DFT results

| Crystal | Symmetry | experiment | Functional | Remark | Result |
|---|---|---|---|---|---|
| monoclinic copper(II) fluoride | - | a = 3.294, b = 4.568, c = 5.358 Å (4.2 K, neutron powder diffraction, on the paper's own axes) | PBE+D3 | - | length of lattice vector a 3.386 Å; b-axis lattice constant 4.584 Å; c-axis length 5.346 Å; unit-cell angle β 120.07 degrees |
| Al2SiO4(OH)2 | Pnma | - | vdW-DF3-opt2 | - | enthalpy of formation -2.56 eV/atom |
| diamond-cubic Ge | Fd-3m | highest zone-centre phonon = 300.5 cm⁻¹ (diamond cubic, 300 K, micro-Raman spectroscopy) | PBE0 | without LO-TO splitting | highest optical phonon frequency at Γ 305 cm⁻¹ |
| orthorhombic yttrium fluoride | #62 | a = 6.353, b = 6.85, c = 4.393 Å (diffraction, on the paper's own axes) | revPBE | - | length of lattice vector a 6.179 Å; b-axis lattice constant 7.021 Å; c-axis length 5.019 Å |
| Magnéli phase V5O9 | P-1 | formation enthalpy = -3380.4 kJ/mol (298 K) | HSE06+D3 | - | enthalpy of formation -2.60 eV/atom |
| rock-salt strontium oxide | #225 | band gap = 5.9 eV (rock-salt) | r²SCAN0 | - | calculated band gap 5.85 eV |
| A15 triniobium aluminide | - | formation enthalpy = -77 kJ/mol (powder, 298 K, Knudsen effusion vapour pressure) | rVV10 | - | enthalpy of formation -0.18 eV/atom |
| α-Al2O3 | R-3c | static permittivity = 9.4 (hexagonal) | r²SCAN0 | - | εs 9.5 |